[AM05] O13 V6 in No. 12: lattice parameter along the a axis = 11.777 Å, b = 3.660 Å, unit-cell parameter c = 10.066 Å, crystallographic angle β = 100.75 ° [lab value: a = 11.922, b = 3.68, c = 10.138 Å (on the paper's own axes)]
[HSE06] KOs2O6 in Fd-3m: lattice parameter along the a axis = 10.077 Å [lab value: a = 10.101 Å (cubic beta-pyrochlore, X-ray diffraction)]
[HSE06] Ru1 Se2 in No. 205: lattice parameter along the a axis = 5.931 Å [lab value: a = 5.92 Å (C2 (pyrite type))]
[rev-vdW-DF2] LaCuOSe in P4/nmm: lattice parameter along the a axis = 4.055 Å, unit-cell parameter c = 8.715 Å [lab value: a = 4.067, c = 8.797 Å (powder, X-ray diffraction)]
[PBE0] Ag1 O3 Sb1 in No. 227: lattice parameter along the a axis = 10.286 Å [lab value: a = 10.244 Å (298 K, diffraction)]
[revPBE+D3] perite (PbBiO₂Cl): lattice parameter along the a axis = 5.663 Å, b = 12.277 Å, unit-cell parameter c = 5.613 Å [lab value: a = 5.627, b = 12.425, c = 5.575 Å (diffraction, on the paper's own axes)]
[vdW-DF2] B1 Ni2 in No. 140: lattice parameter along the a axis = 5.057 Å, unit-cell parameter c = 4.404 Å [lab value: a = 4.99 Å]
[PBEsol] ScAg2 in I4/mmm: lattice parameter along the a axis = 3.501 Å, unit-cell parameter c = 8.811 Å [lab value: a = 3.519, c = 8.992 Å (MoSi2 type)]
[B3LYP] fluorite-type LuH₂ in No. 225: lattice parameter along the a axis = 5.057 Å [lab value: a = 5.033 Å (cubic fluorite-type, powder)]
[revPBE+D3] Ba1 Ho2 O5 Zn1 in No. 62: lattice parameter along the a axis = 12.292 Å, b = 5.695 Å, unit-cell parameter c = 7.047 Å [lab value: a = 12.348, b = 5.715, c = 7.074 Å (diffraction, on the paper's own axes)]
[r2SCAN] Ca2 Cu1 O3 in No. 71: lattice parameter along the a axis = 3.246 Å, b = 3.775 Å, unit-cell parameter c = 12.133 Å [lab value: a = 3.259, b = 3.779, c = 12.239 Å (diffraction, on the paper's own axes)]
[PBEsol] hexagonal LaBr₃ in No. 176: lattice parameter along the a axis = 7.923 Å, unit-cell parameter c = 4.449 Å [lab value: a = 7.971, c = 4.522 Å]
[r2SCAN+D4] CdI2-type TiCl₂ in No. 164: lattice parameter along the a axis = 3.591 Å, unit-cell parameter c = 5.972 Å [lab value: a = 3.561, c = 5.875 Å]
[r2SCAN0] MnGa4 in Im-3m: lattice parameter along the a axis = 5.657 Å [lab value: a = 5.596 Å (cubic PtHg4 type, 300 K, powder X-ray diffraction)]
[HSE06+D3] chalcopyrite AgAlTe₂: lattice parameter along the a axis = 6.281 Å, unit-cell parameter c = 11.845 Å [lab value: a = 6.309, c = 11.85 Å (chalcopyrite, 298 K)]
[revTPSS] Cr5B3 in I4/mcm: lattice parameter along the a axis = 5.395 Å, unit-cell parameter c = 9.861 Å [lab value: a = 5.473, c = 10.079 Å (single crystal, 294 K, single-crystal X-ray diffraction)]
[HSEsol] Ba1 La2 O5 Zn1 in No. 140: lattice parameter along the a axis = 6.826 Å, unit-cell parameter c = 11.470 Å [lab value: a = 6.91, c = 11.598 Å (tetragonal, x-ray powder Rietveld refinement)]
[r2SCAN+D4] alpha-CoI₂: lattice parameter along the a axis = 4.026 Å, unit-cell parameter c = 6.667 Å [lab value: a = 3.96 Å]
[PBE] Si: lattice parameter along the a axis = 5.471 Å [lab value: a = 5.43 Å (face-centred cubic)]
[vdW-DF2] cubic Laves phase YRh₂: lattice parameter along the a axis = 7.735 Å [lab value: a = 7.459 Å (C15 Cu2Mg type)]
[RPBE] LiOH in P4/nmm (remark: it relaxed far from the starting structure): lattice parameter along the a axis = 3.653 Å, unit-cell parameter c = 5.358 Å [lab value: a = 3.55, c = 4.35 Å (tetragonal)]
[r2SCAN+rVV10] orthorhombic Cs₂SO₄: lattice parameter along the a axis = 8.165 Å, b = 6.196 Å, unit-cell parameter c = 10.837 Å [lab value: a = 8.218, b = 6.244, c = 10.916 Å (diffraction, on the paper's own axes)]
[PBE+D3] As2 Li1 Sn2 in No. 166: lattice parameter along the a axis = 3.989 Å, unit-cell parameter c = 24.528 Å
[HSE06+D3] orthoferrite YbFeO3 in Pnma: lattice parameter along the a axis = 5.524 Å, b = 7.516 Å, unit-cell parameter c = 5.191 Å [lab value: a = 5.557, b = 7.57, c = 5.233 Å (diffraction, on the paper's own axes)]
[r2SCAN+D3] B2 C1 Lu1 Ni2 in No. 139: lattice parameter along the a axis = 3.425 Å, unit-cell parameter c = 10.508 Å [lab value: a = 3.463 Å (298 K)]
[vdW-DF3-opt2] Na2 O4 W1 in No. 227: lattice parameter along the a axis = 9.108 Å [lab value: a = 9.13 Å (spinel, 298 K)]
[PBE+D3] B11 ZrAg in No. 129: lattice parameter along the a axis = 3.449 Å, unit-cell parameter c = 6.545 Å [lab value: a = 3.47 Å (TiCu type (B11))]
[LAK] α-ZrSi in No. 62: lattice parameter along the a axis = 7.077 Å, b = 3.810 Å, unit-cell parameter c = 5.356 Å [lab value: a = 6.968, b = 3.778, c = 5.291 Å (diffraction, on the paper's own axes)]
[r2SCAN0] stibnite Sb2S3 in Pnma: lattice parameter along the a axis = 11.827 Å, b = 3.809 Å, unit-cell parameter c = 11.542 Å [lab value: a = 11.311, b = 3.836, c = 11.229 Å (diffraction, on the paper's own axes)]
[r2SCAN] Fe12 O19 Pb1 in No. 194: lattice parameter along the a axis = 5.865 Å, unit-cell parameter c = 22.990 Å [lab value: a = 5.889, c = 23.07 Å]
[B3LYP] graphite (C) in No. 194 (remark: it relaxed far from the starting structure): lattice parameter along the a axis = 2.456 Å, unit-cell parameter c = 12.275 Å [lab value: a = 2.461, c = 6.707 Å (graphite (A9))]
[rev-vdW-DF2] NiO in Fm-3m: lattice parameter along the a axis = 4.162 Å [lab value: a = 4.17 Å (rock salt)]